DFT results

* tetragonal LuOBiS2 in P4/nmm, no. 129: PBE+D3(BJ) C33 95.94 GPa, C44 12.04 GPa, Poisson's ratio (Voigt–Reuss–Hill average) 0.317
* GaAlNP in Pmm2, +2% biaxial strain in the (001) plane: GGA-PBE volume per atom 16.0 Å3/atom
* cubic Ba2ZrTiO6 in Fm-3m, no. 225: rigid-ion Morse (force field) (remark: doubtful) ΔE relative to Pmm2 -17.12 meV per atom
* monoclinic Pb3Ti2SnO9 in Pm, no. 6, +1.5% equibiaxial strain in (001): GGA-PBEsol volume per atom 13.2 Å3/atom
* hexagonal ReRu3 in P63/mmc, no. 194: LDA density of states within about 0.2 eV of the Fermi energy 0.693 states/eV per atom
* alumotantite (aluminum tantalate): GGA-PBE volume per atom 10.3 Å3/atom [measured: volume 10.06 Å³/atom (diffraction)]
* tetragonal FeGa3 (iron trigallide) in P42/mnm, no. 136: GGA-PBE (remark: doubtful) average electron effective mass 0.88 mₑ
* tetragonal TaSbS5 in I4mm, no. 107: GGA-PBEsol volume per atom 32.8 Å3/atom
* monoclinic ordered NiSn0.75Si0.25 in Pm, no. 6: MACE-MPA-0 (machine-learned potential) compression modulus 98 GPa
* tetragonal TiCoAgAl in P4mm, no. 99: GGA-PBEsol (remark: without LO-TO splitting) highest Γ-point phonon frequency 317 cm-1
* cubic Cu4SnIn in F-43m, no. 216, 8 GPa: PET-MAD-S 1.6 (machine-learned potential) volume per atom 13.9 Å3/atom
* rhombohedral ordered Ge0.2Si0.8C in R3m, no. 160: GFN1-xTB (tight binding) wavenumber of the lowest-lying optical phonon at the Brillouin zone centre (negative if imaginary) 115.7 cm-1
* orthorhombic platinum monogermanide, +1% equibiaxial strain in (001): GGA-PBEsol density of states within about 0.2 eV of the Fermi energy 0.250 states/eV per atom, strain energy per atom 2.264 meV per atom, mean in-plane stress (negative in compression) 2.263 GPa
* rhombohedral ZnHfO3 in R3c, no. 161: GGA-PBEsol wavenumber of the lowest-lying optical phonon at the Brillouin zone centre (negative if imaginary) 83.91 cm-1, average ε∞ 4.762, static refractive index n(0) averaged over directions 2.182, birefringence (ne − no) -0.027
* TiSiC2 in P3m1, +2% biaxial strain in the (0001) plane: HSE06+D3(BJ) computed direct band gap 2.110 eV
* ordered MoSe0.5S1.5, two-dimensional (2D) nanosheet, ε = +2.4% along the shortest lattice translation, zero transverse strain: GLLB-SC average electron effective mass 0.44 mₑ
* Pr2CN2O2 in P-3m1, -0.75% uniaxial strain along [11-20]: SevenNet-0 (machine-learned potential) strain energy per atom 0.289 meV per atom, uniaxial stress σ (positive in tension) -0.758 GPa
* Mn4SnN4 in P-43m: PET-OMat-S (machine-learned potential) formation energy from the elements -0.09 eV atom⁻¹
* In3Ga2AlN6 in P3m1: PET-OMat-S (machine-learned potential) formation energy from the elements -0.31 eV atom⁻¹
* tetragonal perovskite barium titanate, +3% (100) biaxial strain, out-of-plane dimension fixed: revPBE average electron effective mass 0.68 mₑ [measured: unstrained BaTiO3 (P4mm): electron mass 6.5 m_e]
* monoclinic Pt2AgCu3 in Pm, no. 6: GGA-PBEsol volume per atom 13.6 Å3/atom
* cubic Fe7Ni in Im-3m, no. 229, +3% uniaxial deformation along [110]: MACE-MPA-0 (machine-learned potential) volume per atom 12.0 Å3/atom
* Ba2Sc4HfZrO12 in Pm, at 4 GPa: optB88-vdW volume per atom 12.5 Å3/atom
* InAl4P2As3 in R3m: PBE+D3(BJ) orientationally averaged effective hole mass (harmonic average) 0.279 mₑ
* orthorhombic CoNi3Si8 in Pmmm, no. 47, +2.4% uniaxial deformation along [001]: GFN1-xTB (tight binding) strain energy per atom 1.822 meV per atom, uniaxial stress σ (positive in tension) 1.694 GPa
* Sr2ZrSnO6 in P4/mmm: HSE06@PBE computed electronic band gap 3.99 eV
* monoclinic Ni3Sn2Bi2 in C2/m, no. 12, -1% equibiaxial strain in (010): r²SCAN computed electronic band gap 0.00 eV
* Fe4Co in Fmmm, +2% uniaxial strain along [010]: MEAM (force field) volume per atom 11.7 Å3/atom
* ZnAl in R-3m, on the lattice of CdAl: optB88-vdW computed electronic band gap 0.00 eV
* orthorhombic Ga2BP3 in Imm2, no. 44: GLLB-SC average electron effective mass 0.35 mₑ
* cubic Mg4VN4 in P-43m, no. 215: MACE-MPA-0 (machine-learned potential) wavenumber of the lowest-lying optical phonon at the Brillouin zone centre (negative if imaginary) 171.2 cm-1
* tetragonal ordered GaP0.2As0.8 in I-4, no. 82: GGA-PBE average electron effective mass 0.06 mₑ